Simulation summary

## Ba3SrNb2O9 (space group P-3m1)
r2SCAN results
volume: 16 Å³/atom
expt.: Ba3SrNb2O9 (P63/mmc): volume 16.33 Å³/atom (diffraction)

## Ru9Rh (space group P-6m2), -3% biaxial strain in the (0001) plane
r2SCAN results
lattice constant a: 2.626 Å
lattice constant c: 21.75 Å
density: 12.95 g/cm³
mean distance to the nearest neighbour: 2.623 Å
shortest distance from Ru to its first shell of neighbours: 2.619 Å
longest distance from Ru to its first shell of neighbours: 2.690 Å